Computed values

## trigonal Zr₃CN₂ (P-3m1, no. 164)
LDA results
volume: 11.9 Å³ per atom

## tetragonal NiHfSrAs₂ (I-4m2, no. 119)
PET-OMat-S (machine-learned potential) results
bulk modulus: 65 GPa

## KYS2 (P63/mmc)
HSE06 results
calculated smallest direct gap: 4.015 eV

## cubic AlAs, (001) plane strained biaxially by -1.5%
r²SCAN results
volume: 22.5 Å³ per atom
experiment: unstrained AlAs (F-43m): volume = 22.67 Å³/atom (diffraction)

## monoclinic BAl₆Sb₃As₄ (C2/m, no. 12)
PBEsol results
energy of formation: 0.12 eV per atom

## orthorhombic AuPtBa₂ (Amm2, no. 38), under an applied pressure of 1.5 GPa
LDA results
density of states within about 0.2 eV of the Fermi level: 0.538 states/eV per atom
mean Fermi velocity: 5.255 10⁵ m/s

## tetragonal MgCaGe (P4/nmm, no. 129)
PBEsol results
volume: 23.2 Å³ per atom

## cubic H (Pa-3, no. 205)
HSE06+D3 results
remark: doubtful: two programs disagree under rVV10
lowest optical phonon at the zone centre (negative if imaginary): 97.52 cm⁻¹

## hexagonal NiTaSb (P6₃/mmc, no. 194)
LDA results
remark: doubtful
density of states within about 0.2 eV of the Fermi level: 0.676 states/eV per atom

## C15 TiCo2 (Fd-3m)
PBEsol results
volume: 11.7 Å³ per atom
experiment: volume = 12.55 Å³/atom (diffraction)

## tetragonal PtS, (100) plane strained biaxially by -3%
GFN1-xTB (tight binding) results
remark: without LO-TO splitting
top optical phonon: 397 cm⁻¹

## cubic GaCa₃O (Pm-3m, no. 221)
r²SCAN results
remark: doubtful
lowest optical phonon at the zone centre (negative if imaginary): 106.1 cm⁻¹